Ni2TiSn (Fm-3m): calculated and measured properties

### Density
| source | value | notes |
|---|---|---|
| r²SCAN+rVV10 | 8.53 g/cm³ | calculated |
| GGA-PBE | 8.21 g/cm³ | calculated |
| GGA-PBEsol | 8.561 g/cm³ | calculated |
| r²SCAN | 8.45 g/cm³ | calculated |
| expt. | 8.35 g/cm³ | AlCu2Mn type, powder, X-ray density |

### Lattice constant a
| source | value | notes |
|---|---|---|
| vdW-DF2 | 6.268 Å | calculated |
| rVV10 | 6.152 Å | calculated |
| BEEF-vdW | 6.147 Å | calculated |
| HSE | 6.056 Å | calculated |
| RPBE | 6.177 Å | calculated |
| revPBE | 6.162 Å | calculated |
| r²SCAN | 6.067 Å | calculated |
| vdW-DF-cx | 6.05 Å | calculated |
| B3LYP | 6.134 Å | calculated |
| GGA-PBE | 6.124 Å | calculated |
| r²SCAN+rVV10 | 6.047 Å | calculated |
| GGA-PBEsol | 6.039 Å | calculated |
| PBE0 | 6.053 Å | calculated |
| LDA | 5.977 Å | calculated |
| expt. | 6.095 Å | full-Heusler cubic, powder |
| expt. | 6.09 Å | L2_1 |

### Debye temperature
| source | value | notes |
|---|---|---|
| r²SCAN | 326 K | calculated |
| expt. | 290 K | Heusler |